Computed values

N5 Nb2 Ti2 V1 in I4mm, No. 107, under biaxial strain of -1% in the (100) plane | PBEsol | V/N 9.6 Å^3/atom
Hf1 O8 Zr3 in P-4m2, No. 115, under biaxial strain of +2.25% in the (100) plane | PET-OMat-S (machine-learned potential) | E_strained − E_unstrained 8.492 meV per atom | half-trace of the in-plane stress tensor (compression negative) 4.870 GPa
NbN in P63mc | PBE | V/N 13.3 Å^3/atom [measured: NbN (Fm-3m): volume 10.52 Å³/atom (diffraction)]
CdIn2GeO6 in R3 | PBE+D3 | calculated smallest direct gap 0.977 eV
Ge1 O8 Si2 Sn1 in P3, No. 143, pressure: 8 GPa | PBEsol | calculated band gap E_g 3.01 eV
Al1 Mg2 Nb1 O6 in R3, No. 146, R3 ordering, 77% unlike pairs | AM05 (remark: doubtful: it includes the strain energy of another functional's geometry) | energy per atom referenced to the R3-ordered phase with 46% unlike pairs 25.13 meV per atom
Co1 Ge1 Ni3 Si3 in Pm, No. 6, under biaxial strain of +2% in the (001) plane | PBEsol | calculated band gap E_g 0.00 eV
Hf1 O8 Ti1 Zr2 in I-42m, No. 121 | PBE | lattice constant a 5.057 Å | lattice parameter c 10.52 Å | D_calc 6.626 g/cm^3 | avg. NN distance r_NN 1.987 Å
L12 Fe3Ni in Pm-3m | PBEsol (remark: doubtful) | Fermi velocity averaged over the Fermi surface 2.368 10⁵ m/s | Hill shear modulus 97.46 GPa | aggregate Young's modulus Y (VRH) 242.5 GPa | second-order elastic constant C11 224.9 GPa | second-order elastic constant C12 124.6 GPa | second-order elastic constant C44 151.7 GPa
O5 Si1 W1 in Pm, No. 6, under biaxial strain of +1% in the (001) plane | PBEsol (remark: doubtful) | harmonic mean of the directional hole effective masses 3.522 m₀
Al3 As4 Ga1 in Amm2, No. 38 | LDA | calculated smallest direct gap 0.972 eV [measured: Ga0.25Al0.75As (alloy, F-43m): smallest direct gap 2.42 eV (300 K, Schottky barrier photoresponse)]
TaMo3S8, sheet, on the lattice of TaMo3Se8 | r2SCAN | calculated band gap E_g 0.00 eV
Ca1 Mg1 Sn2 in P4/mmm, No. 123, constrained to the CaZnSn2 lattice | PBE | avg. NN distance r_NN 3.255 Å | mean distance d_avg of the 12 nearest atoms from the Mg site 3.263 Å
Cl1 Hg2 I1 in I4mm, No. 107, under uniaxial strain of +1% in the [110] direction | SevenNet-0+D3(BJ) (machine-learned potential) | V/N 31.7 Å^3/atom
YSc5N6 in P-3m1 | PBE | calculated band gap E_g 0.00 eV
wurtzite cadmium telluride in P6_3mc, No. 186 | MACE-MPA-0 (machine-learned potential) (remark: without LO-TO splitting) | maximum zone-center phonon frequency (no LO-TO splitting) 131 cm⁻¹ [measured: CdTe (F-43m): highest zone-centre phonon 141 cm⁻¹ (Raman scattering)]
O4 Pb3 Zn1 in Cm, No. 8, constrained to the Sn3ZnO4 lattice | r2SCAN | calculated smallest direct gap 1.186 eV
O6 Pb1 Sr1 Ti2 in P4/mmm, No. 123, +2% biaxial strain parallel to (001), zero out-of-plane strain | r2SCAN (remark: doubtful) | harmonic mean of the directional hole effective masses 1.666 m₀
Al4 As2 P1 Sb1 in Pm, No. 6, +2.4% [001] uniaxial strain, lateral dimensions fixed | MACE-MPA-0 (machine-learned potential) | E_strained − E_unstrained 5.248 meV per atom | longitudinal stress in uniaxial tension (+) or compression (−) 2.859 GPa
normal spinel copper(II) gallate | LDA | DOS near E_F (about ±0.4 eV) 0.529 states/eV per atom | degree of spin polarisation around E_F -57.37 % | largest on-site spin moment 0.612 μB
MnAu in Pm-3m | LAK (remark: not the ground state) | magnetic moment per atom 2.18 μB per atom
MnFe3 in P-6m2 | MEAM (force field) | total energy with respect to the C2/m structure -14.69 meV per atom
Al2 Ni1 in C2/m, No. 12, under biaxial strain of -2.25% in the (001) plane | PBEsol | DOS near E_F (about ±0.2 eV) 0.330 states/eV per atom | E_strained − E_unstrained 10.22 meV per atom | half-trace of the in-plane stress tensor (compression negative) -5.598 GPa
Mo1 Nb1 O8 Ti1 W1 in Pm, No. 6 | AM05 | V/N 11.1 Å^3/atom